Simulation summary

PBEsol gives Sr6Te3S2Se [C2] a direction-averaged optical dielectric constant of 5.700 and a polarization-averaged long-wavelength refractive index of 2.388.
rMS-RPBEl predicts that zincblende gallium mononitride [F-43m] has a volume per atom of 12 Å³ per atom. When GaN (P63mc) is measured, the volume is 11.52 Å³/atom (diffraction).
r2SCAN gives LaIn [Cmcm] an enthalpy of formation of -0.6 eV atom⁻¹.
r2SCAN predicts that Al2RuCu [Fm-3m] (lattice fixed to that of Ti2RuCu) has a calculated bandgap of 0.0 eV.
HSEsol gives Ta2VCo2Cu [C2/m] a volume per atom of 13 Å³ per atom.
r2SCAN predicts that YScPd2 [Fm-3m] (on the lattice of YScCu2) has a nearest-neighbor distance averaged over all atoms of 2.907 Å and an average nearest-neighbor distance at the 8-coordinate Pd site of 2.907 Å.
r2SCAN predicts that Zr6RuIn2 [P-62m] has an electronic DOS in a window of about ±0.2 eV centered on the Fermi energy of 1.121 states/eV per atom.
Stillinger-Weber (force field) predicts that CdZn3Se3Te [Cm] has a Debye temperature from elastic wave velocities of 265.6 K.
r2SCAN+SOC predicts that B-ditantalum pentoxide has a volume per atom of 12 Å³ per atom. Experiment gives Ta2O5 (Pmmm) a volume of 12.73 Å³/atom (diffraction).
HSE06 predicts that CuInSn [P63mc] (remark: doubtful: it includes the strain energy of another functional's geometry) has an enthalpy of formation of 0.1 eV atom⁻¹.
PBEsol gives BaNi2SbAs [I4mm] a lowest q = 0 optical phonon frequency ν_opt (minus sign if imaginary) of -58.26 cm-1.
r2SCAN predicts that LaPdCuZn [R3m] ((11-20) plane strained biaxially by -1.2%) has an electronic DOS in a window of about ±0.2 eV centered on the Fermi energy of 0.565 states/eV per atom, a mean magnitude of the group velocity on the Fermi surface of 5.177 10⁵ m/s, an energy relative to the unstrained structure of 2.039 meV/atom and an average in-plane normal stress (+ tensile, − compressive) of -1.500 GPa.
mBEEF gives L12 Mn3Ge ((001) plane strained biaxially by +2%, remaining dimensions unchanged) (remark: doubtful: the cells may be in different spin or electronic states, so their differences needn't come from the stated change) a magnetic moment per atom of 2.2 μB per atom. When unstrained Mn3Ge (D0_22, I4/mmm) is measured, the saturation moment per atom is 0.23 μB (298 K, composition Mn3.4Ge).
HSE06 gives L12 Pd3Sn ((111) plane strained biaxially by -1.5%) an energy relative to the unstrained structure of 5.145 meV/atom and an average in-plane normal stress (+ tensile, − compressive) of -3.975 GPa.
r2SCAN gives LiFeF4 [Cmmm] (-0.8% uniaxial strain along [100]) a magnetic moment per atom of 0.0 μB per atom.
PBEsol predicts that molybdenum dinitride (MoN2) [P63/mmc] (+1.2% strain applied along the [11-20] axis) (remark: without LO-TO splitting) has a highest optical phonon frequency at Γ of 1134 cm-1.
LDA predicts that MgLaCd2 [Fm-3m] has an electronic DOS in a window of about ±0.2 eV centered on the Fermi energy of 0.415 states/eV per atom and a mean magnitude of the group velocity on the Fermi surface of 7.070 10⁵ m/s.
SCAN gives indium orthoarsenate (InAsO4) [Cmcm] (lattice fixed to that of InVO4) a calculated bandgap of 1.9 eV.
PBEsol gives TiNb2Al9 [Fmmm] an electronic DOS in a window of about ±0.4 eV centered on the Fermi energy of 0.284 states/eV per atom, an isotropic shear modulus μ (Hill approximation) of 104.0 GPa, a polycrystalline Young's modulus (Hill) of 244.8 GPa, a maximum phonon frequency at Γ (simulation cell) of 380.6 cm-1, an alloy formation enthalpy from the I4/mmm parent compounds TiAl3 and NbAl3 of 0.645 meV/atom and an isotropic Poisson ratio (VRH) of 0.177.
MACE-MPA-0 (machine-learned potential) predicts that Sc3In3BN7 [R3m] has a lowest q = 0 optical phonon frequency ν_opt (minus sign if imaginary) of -631.4 cm-1.
r2SCAN predicts that CdSiN2 [I-42d] (at 2 gigapascals) has a unit-cell parameter a of 4.799 Å, a length of lattice vector c of 8.127 Å, a density of 5.981 g/cm^3, a nearest-neighbor distance averaged over all atoms of 1.876 Å, a d_min(N–first shell) of 1.742 Å and a d_max from N to its first coordination shell of 1.742 Å.
MACE-MPA-0 (machine-learned potential) gives Ag2Ni3Sn2 [R-3m] an enthalpy of formation of -0.1 eV atom⁻¹.
HSE03 predicts that In3Al2N4Sb [R3m] has a calculated bandgap of 0.0 eV.
HSE06 gives silver aluminium oxide (AgAlO2) [Pna21] ((001) plane strained biaxially by -3.6%) a calculated E_g (direct) of 2.603 eV.